[HSE06] La2Ti2O5Se2 [I4/mmm], on the lattice of La2Hf2O5Se2: calculated smallest direct gap = 1.393 eV, median energy of the optical transitions = 6.074 eV
[PBEsol] Ta2HgO6 [No. 136]: lowest optical phonon at the zone centre (negative if imaginary) = 45.77 cm⁻¹, mean electronic relative permittivity = 6.431, long-wavelength refractive index (mean over directions) = 2.536, birefringence (extraordinary less ordinary index) = -0.144
[HSE06] AlB3N3As [Pm] (remark: doubtful: it includes the strain energy of another functional's geometry): energy of formation = -0.57 eV/atom
[PBEsol] AlMn3Te6 [No. 6], at 1.5 GPa (remark: doubtful): spin polarisation near the Fermi level = 0.97 %
[r2SCAN] stillwellite-type lead borophosphate, at 3 GPa: volume = 11.6 Å³/atom; vs experimental value: PbBPO5 (P3121) at ambient pressure: volume 11.55 Å³/atom (diffraction)
[HSE06] ordered Sn1.5Si0.5C [No. 1], at 5 GPa: calculated band gap = 0.00 eV
[HSE06] Ga3AlPAs3 [P3m1] (remark: doubtful: it includes the strain energy of another functional's geometry): energy of formation = -0.51 eV/atom
[r2SCAN] Mg6Zr3Sc5 [Amm2], Amm2 order with 25% unlike pairs: calculated band gap = 0.00 eV
[rev-vdW-DF2] W2TaS6 [No. 8]: density of states within about 0.2 eV of the Fermi level = 0.325 states/eV per atom
[PET-OMat-S (machine-learned potential)] AlMnB [No. 12]: lowest optical phonon at the zone centre (negative if imaginary) = 241.7 cm⁻¹
[PBEsol] CuYO3 [No. 221]: bulk modulus = 203 GPa
[HSE06] Ga2In2NSb3 [No. 99] (remark: doubtful: it includes the strain energy of another functional's geometry): energy of formation = 0.32 eV/atom
[MACE-MPA-0 (machine-learned potential)] Hf3Ti2In3 [Immm]: energy of formation = -0.13 eV/atom
[LDA] K6AsBi [No. 187], biaxially strained by -1% in the (10-10) plane: calculated band gap = 0.00 eV
[GLLB-SC] Pt2TiS5Se [No. 8], uniaxial [100] strain of -0.75%: calculated band gap = 1.07 eV
[SevenNet-0 (machine-learned potential)] Cr4NiGaC2 [P-6m2]: elastic constant C44 = 56.77 GPa, Poisson's ratio (Hill average) = 0.367, longitudinal speed of sound in a polycrystal = 5.682 km/s, transverse speed of sound in a polycrystal = 2.603 km/s, elastic Debye temperature = 396.3 K